crystal & space group & case & functional & remark & result & experiment \\
\hline
cubic magnesium peroxide & - & -1.5% isotropic strain within the (001) plane & DFT (PBEsol) & - & E$_{strained}$ − E$_{unstrained}$ 4.361 meV per atom; ⟨σ$_{∥}$⟩ (tension positive) -4.642 GPa & - \\
SrCaSbI & R3m & - & r2SCAN meta-GGA & without LO-TO splitting & highest phonon wavenumber at q = 0 (without LO–TO splitting) 179 1/cm & - \\
Ba$_{2}$BiNbO$_{6}$ & C2/m & +1.6% strain along the [001] axis, no transverse cell relaxation & DFT (PBEsol) & without LO-TO splitting & highest phonon wavenumber at q = 0 (without LO–TO splitting) 722 1/cm & - \\
In$_{5}$AlN$_{3}$As$_{3}$ & P3m1 & - & rev-vdW-DF2 & - & average DOS within approximately ±0.4 eV of the Fermi level 0.110 states/eV per atom & - \\
ruthenium(VIII) oxide (RuO$_{4}$) & I$\bar{4}$2m & external pressure of 6 GPa & vdW-DF-C09 & - & mean atomic volume 12.1 A^3/atom & - \\
MoSi2-type Au$_{2}$Al & - & +1% isotropic strain within the (001) plane & r2SCAN meta-GGA & without LO-TO splitting & highest phonon wavenumber at q = 0 (without LO–TO splitting) 184 1/cm & - \\
tantala (Ta$_{2}$O$_{5}$) & Pmmn & -2% isotropic strain within the (001) plane & r2SCAN meta-GGA & - & mean atomic volume 13.5 A^3/atom & unstrained Ta2O5 (Pmmm): volume = 12.73 Å³/atom (diffraction) \\
CdSnS$_{2}$ & C2/m & (001) in-plane biaxial strain of +2.4%, no out-of-plane cell relaxation & r2SCAN meta-GGA & - & E$_{strained}$ − E$_{unstrained}$ 11.87 meV per atom; ⟨σ$_{∥}$⟩ (tension positive) 3.308 GPa & - \\
CsAg2RhF6 & R-3 & +0.8% uniaxial strain along [11-20] & r2SCAN meta-GGA & - & cell parameter along the c axis 14.93 Å; ρ 5.316 g cm⁻³; average nearest-neighbor distance ⟨d$_{NN}$⟩ 2.155 Å; shortest bond length from Ag to its first coordination sphere 2.334 Å; maximum first-shell Ag–neighbour separation r$_{max}$ 2.622 Å; mean transverse strain ε$_{trans}$ -0.365 % & - \\
CsAuS & Cmcm & - & DFT (PBEsol) & without LO-TO splitting & highest phonon wavenumber at q = 0 (without LO–TO splitting) 329 1/cm & - \\
AgMgBi & C2/m & - & r2SCAN meta-GGA & - & frequency of the lowest Γ-point optical mode (negative values denote imaginary frequencies) 29.83 1/cm & - \\
FrTl$_{2}$NbSe$_{4}$ & I$\bar{4}$2m & - & PBEsol+SOC & doubtful: it includes the strain energy of another functional's geometry & formation energy per atom -0.66 eV atom⁻¹ & - \\